Computed values

[HSE06] orthorhombic Sc3InO6 (space group Ibca, No. 73): mean atomic volume = 12.2 A^3/atom
[r2SCAN] K4Bi3SbO12 (space group R3): mean atomic volume = 16.3 A^3/atom
[r2SCAN+rVV10] monoclinic BaSrTaWO3N3 (space group Cc, No. 9): mean atomic volume = 13.9 A^3/atom
[r2SCAN] orthorhombic Ta11CrGe24 (space group C222, No. 21): mean atomic volume = 15.9 A^3/atom
[r2SCAN+rVV10] cubic In32BiP31 (space group P-43m, No. 215): mean atomic volume = 25.8 A^3/atom
[r2SCAN] SnGe25Si14 (space group P-4): mean atomic volume = 22.1 A^3/atom
[r2SCAN+rVV10] tetragonal NaLiLa7Co4Zn4B4 (space group I4mm, No. 107): mean atomic volume = 20.8 A^3/atom
[r2SCAN] rhombohedral Mg2Ti3Pt23 (space group R-3m, No. 166): mean atomic volume = 15.1 A^3/atom
[r2SCAN] Mg7Pt23Au4 (space group Cmmm): mean atomic volume = 15.5 A^3/atom
[r2SCAN] tetragonal HfZrOs2Ir2Al2 (space group P-4m2, No. 115): mean atomic volume = 15.5 A^3/atom
[r2SCAN] triclinic Zn5Ga16Sn3SbAs23 (space group P1, No. 1): mean atomic volume = 23.5 A^3/atom
[r2SCAN] orthorhombic Sc4Hf3ZrFe16 (space group Cmm2, No. 35): mean atomic volume = 14.6 A^3/atom
[r2SCAN] Sc2Ni21B6 (space group Fm-3m): mean atomic volume = 9.9 A^3/atom [measured: volume = 10.25 Å³/atom (293 K, diffraction)]
[r2SCAN] antifluorite Rb2O (space group Fm-3m): mean atomic volume = 25.6 A^3/atom [measured: volume = 25.52 Å³/atom (diffraction)]
[r2SCAN] orthorhombic TaFeAl (space group Cmcm, No. 63): mean atomic volume = 14.3 A^3/atom
[r2SCAN] monoclinic CuNbO4 (space group P2/c, No. 13): mean atomic volume = 10.8 A^3/atom
[r2SCAN] tetragonal W2B (space group I4/m, No. 87): mean atomic volume = 12.3 A^3/atom [measured: W2B (I4/mcm): volume = 12.26 Å³/atom (diffraction)]
[r2SCAN] orthorhombic WNi2 (space group Immm, No. 71), non-spin-polarized: mean atomic volume = 12.1 A^3/atom
[r2SCAN+rVV10] triclinic CaTe2O2F10 (space group P-1, No. 2): mean atomic volume = 14.3 A^3/atom
[r2SCAN+rVV10] rhombohedral NaBiSe2 (space group R-3m, No. 166): mean atomic volume = 26.3 A^3/atom
[r2SCAN] L12 LiAl3: mean atomic volume = 16.0 A^3/atom
[r2SCAN] tetragonal NaCuZnSiS4 (space group I-4, No. 82): mean atomic volume = 20.0 A^3/atom
[r2SCAN+rVV10] B1 RbF: mean atomic volume = 21.8 A^3/atom [measured: volume = 22.43 Å³/atom (diffraction)]
[r2SCAN+rVV10] trigonal K2Sc6Te9 (space group P-31m, No. 162): mean atomic volume = 31.0 A^3/atom